Simulation summary

| crystal | space group | theory | result | experiment |
|---|---|---|---|---|
| Mg3Au4In4 | Immm | DFT (r2SCAN) | number of electrons in occupied 5d states per Au atom 9.7; centre of gravity of the occupied Au 5d states with respect to the Fermi energy -5.20 eV; number of electrons in occupied 5s states per In atom 1.4; centre of gravity of the occupied In 5s states with respect to the Fermi energy -5.56 eV; number of electrons in occupied 5p states per In atom 2.4; centre of gravity of the occupied In 5p states with respect to the Fermi energy -3.64 eV | - |
| rhombohedral Ba₂Au₆InSi | R3̄m | DFT (r2SCAN) | Ba-site Vzz -1.46 ×10²¹ V/m²; EFG asymmetry parameter η at the Ba site 0.00; Ba quadrupolar coupling magnitude 8.36 MHz; highest ν_NQR(Ba) 4.18 MHz; In-site Vzz -7.12 ×10²¹ V/m²; EFG asymmetry parameter η at the In site 0.00 | - |
| Ba2AuGeSi2 | Fmmm | DFT (r2SCAN) | K0 59 GPa | - |
| DyCu4Al8 | I4/mmm | DFT (r2SCAN) | E_f -0.34 eV per atom | - |
| Mn3F10 | P-1 | r2SCAN+U | volume per atom 14.8 Å3/atom | - |
| hexagonal Eu₅Bi₃ | P6₃/mcm | r2SCAN+rVV10 | volume per atom 34.5 Å3/atom | volume 36.20 Å³/atom (diffraction) |
| tetragonal VWRh₂ | P4/mmm | DFT (r2SCAN) | unscreened Drude plasma energy 7.20 eV; lowest plasmon energy 10.15 eV; total solar absorptance of an opaque surface 35 %; visible transmittance T_vis at a film thickness of 10 nm 10 %; width of the hyperbolic frequency range 0.00 eV; mean interband ε″ (800–2500 nm) 21 | - |
| hexagonal Fe₂Ga | P6̄2m | DFT (r2SCAN) | volume per atom 12.6 Å3/atom | - |
| tetragonal CoIr₂Ga₃ | P4/mmm | DFT (r2SCAN) | maximum ρλ over the transport axes 45.8 ×10⁻¹⁶ Ω m² | - |
| tetragonal NiRhSn₄ | P4/mmm | DFT (r2SCAN) | unscreened Drude plasma energy 5.29 eV; smallest eigenvalue of the unscreened plasma frequency tensor 4.67 eV; lowest plasmon energy 14.89 eV; total solar absorptance of an opaque surface 40 %; visible transmittance T_vis at a film thickness of 10 nm 18 %; width of the hyperbolic frequency range 0.00 eV | - |
| hexagonal Y₂NiP₂ | P6₃/mmc | DFT (r2SCAN) | volume per atom 19.1 Å3/atom | - |
| monoclinic Ti₆C₅ | C2/m | DFT (r2SCAN) | number of electrons in occupied 3d states per Ti atom 2.7; centre of gravity of the occupied Ti 3d states with respect to the Fermi energy -2.82 eV; number of electrons in occupied 2p states per C atom 3.4; centre of gravity of the occupied C 2p states with respect to the Fermi energy -3.23 eV | - |
| tetragonal FeNiRh₂ | P4/mmm | DFT (r2SCAN) | ε2^inter(3 eV) 16; ε2^inter(5 eV) 5.9 | - |
| rhombohedral lithium orthotellurate (Li₆TeO₆) | R3̄ | hybrid DFT (HSE06) | calculated band gap 5.04 eV | - |
| Hf2ZrPtAu2Al3 | Amm2 | DFT (r2SCAN) | CIELAB lightness 76; a* 0.00; colour coordinate b* 1; CIE 1976 a,b chroma 1 | - |
| monoclinic Cs₄RbAu₂H | C2/m | hybrid DFT (HSE06) | calculated band gap 0.00 eV | - |